Within HSE06@PBE, the (100) face of SnSi₂Ge₃ (I-4m2) (H-passivated thin film, t = 6.1 Å) is found to have an ionization potential (IP) of 4.78 eV. Within AM05, the (101) face of tin silicide SnSi₂ (I4₁/amd) (H-passivated thin film, t = 4.0 Å) is found to have an electron affinity of 3.33 eV. Within DFT (LDA), the (001) face of Ti₂Ag intermetallic (I4/mmm) (11.9 Å thick film) is found to have an avg. NN distance r_NN of 2.786 Å, a slab thickness d between the centres of the outermost atoms of 9.798 Å and a min. internuclear distance of 2.737 Å. Within DFT-PBE, Ga₂BP₃ (Cc) is found to have a calculated largest eigenvalue gap in the neighborhood of the Fermi level of 1.118 eV and a calculated energy gap between occupied and unoccupied states of 1.118 eV. A substitutional gold impurity at the zinc site (Au_{Zn}) (next to 3 S and 1 Se) in CdZn₂S₂Se (P3m1) (1/8 substitution) was studied in DFT-PBE (remark: doubtful: it includes the strain energy of another functional's geometry), where its ΔE_sub equals 2.57 eV. Within PW91, the (11-20) face of ZnSiN₂ (R3m) (6.2 Å thick film) is found to have an electron affinity of 4.06 eV. Within PET-MAD-S 1.6 (machine-learned potential), the (10-10) face of gallium aluminum nitride GaAl₅N₆ (P31m) (14.1 Å thick film) is found to have an E_surf of 2.46 J/m^2. Neutral hydrogen at an interstitial site (Hᵢ) in face-centered cubic Ti (relative to the pure elements, supercell of 27 atoms) was studied in DFT (LDA) (remark: doubtful: it includes the strain energy of another functional's geometry), where its defect formation enthalpy ΔH_f equals -1.13 eV. Neutral antisite tin on the gold sublattice (Sn_{Au}) in AuCu₃Sn₄ intermetallic (C2) (simulation box of 32 atoms) was studied in PBE+D3(BJ), where its density of electronic states g(E) within roughly 0.4 eV on either side of the Fermi level equals 0.339 states/eV per atom. Within hybrid DFT (HSE06), the (110) face of NaCl-type NaH (10.2 Å thick film) is found to have a calculated energy gap of 3.85 eV. Within DFT-PBE, Mo₃C₂P (R32) is found to have a unit cell dimension a of 5.280 Å and a c lattice constant of 8.841 Å. A neutral native aluminum interstitial (Alᵢ) in In₃Al₃N₄As₂ (P3m1) (simulation box of 36 atoms) was studied in DFT (r2SCAN), where its maximum displacement of a host atom from its unrelaxed position equals 1.843 Å. Within DFT-PBE, the (10-10) face of wurtzite CdTe (12.1 Å thick film) is found to have a calculated smallest valence-to-conduction band gap at the same k-point of 1.202 eV. In the lab, CdTe (P63mc) shows a band gap of 1.47 eV (film, UV-Vis absorption). Within r²SCAN+rVV10, neutral hydrogen at an interstitial site (Hᵢ) in LiNbO3-type LiTaO₃ (relative to the pure elements, supercell of 40 atoms) (remark: doubtful: it includes the strain energy of another functional's geometry) is found to have a defect formation enthalpy ΔH_f of 1.64 eV. Within vdW-DF-cx, the (100) face of platinum nickel germanide PtNiGe₂ (Pmn2₁) (7.2 Å thick film) is found to have a density of electronic states g(E) within roughly 0.4 eV on either side of the Fermi level of 0.505 states/eV per atom. The (100) surface of LaCo2Ge2 (I4/mmm) (8.0 Å film) was studied in DFT-PBEsol, where its density of electronic states g(E) within roughly 0.2 eV on either side of the Fermi level equals 0.706 states/eV per atom. L12 Pd₃Au (Pm-3m) was studied in EAM (force field), where its bulk modulus B_0 equals 182 GPa. Within DFT-PBEsol, a neutral Ag-on-Cu antisite (site 4 of 4) in AgCu7O4 (C2/m) (36-atom cell, from the pure elements) is found to have a defect formation enthalpy ΔH_f of 0.64 eV. A neutral Mg interstitial in CaMgC4 (Cm) (24-atom cell, from the pure elements) was studied in DFT (r2SCAN) (remark: doubtful: it includes the strain energy of another functional's geometry), where its defect formation enthalpy ΔH_f equals 1.63 eV. CoCu₂ intermetallic (I4/mmm) was studied in SevenNet-l3i5 (machine-learned potential) (remark: without LO-TO splitting), where its maximum zone-center phonon frequency (no LO-TO splitting) equals 308 cm⁻¹. Within DFT-PBE, the (010) face of columbite-type SnO₂ (8.7 Å thick film) is found to have an E_surf of 1.31 J/m^2. The (010) face of FeCoNi intermetallic (Imm2) (3.5 Å thick film) was studied in DFT-PBE, where its E_vac − E_F equals 4.64 eV. The (10-10) surface of TaMoN2 (P-3m1) (9.9 Å film) was studied in DFT-PBE, where its density of electronic states g(E) within roughly 0.2 eV on either side of the Fermi level equals 0.401 states/eV per atom. Within DFT-PBE, neutral antisite hafnium on the cobalt sublattice (Hf_{Co}) (6-fold site) in hafnium cobalt germanide Hf₄Co₇Ge₆ (Im-3m) (simulation box of 34 atoms) is found to have a density of electronic states g(E) within roughly 0.4 eV on either side of the Fermi level of 0.502 states/eV per atom. Within DFT-PBEsol, a neutral Y vacancy in YScAlN3 (P3m1) (24-atom cell) (remark: doubtful) is found to have a total magnetic moment per cell of 0.280 Bohr magnetons and a highest spin moment of any atom of 0.027 Bohr magnetons. The (100) face of Cd₂ZnSSe₂ (I-4m2) (10.5 Å thick film) was studied in r²SCAN+D3(BJ), where its ionization potential (IP) equals 5.92 eV. PbTaSi2C2Ge2 (P2) was studied in DFT-PBE, where its average distance from Si to its 2 nearest neighbors equals 1.886 Å and its average distance from Ta to its 2 nearest neighbors equals 2.064 Å. Pt₃S₂Se₄ (P3m1) was studied in PBE+D3(BJ), where its density of electronic states g(E) within roughly 0.4 eV on either side of the Fermi level equals 0.220 states/eV per atom. Within DFT (LDA), L12 NiPt₃ (remark: not the ground state; doubtful: it includes the strain energy of another functional's geometry) is found to have an alloy formation energy referenced to the Fm-3m phases of nickel and platinum of -55.21 meV/atom. Within DFT-PBEsol, the (100) face of rhenium ruthenium platinum silicide Re₂RuPtSi₂ (Pmn2₁) (5.9 Å thick film) is found to have an E_surf of 2.68 J/m^2. Within HSE06@PBE, a sheet of rhombohedral Bi2Se3 (R-3m) (2 layers) is found to have an ionization potential (IP) of 5.92 eV. Within HSE06@PBE, the hafnium tin oxide HfSnO₄ (Cmmm) is found to have a calculated largest eigenvalue gap in the neighborhood of the Fermi level of 4.179 eV and a calculated energy gap between occupied and unoccupied states of 4.179 eV.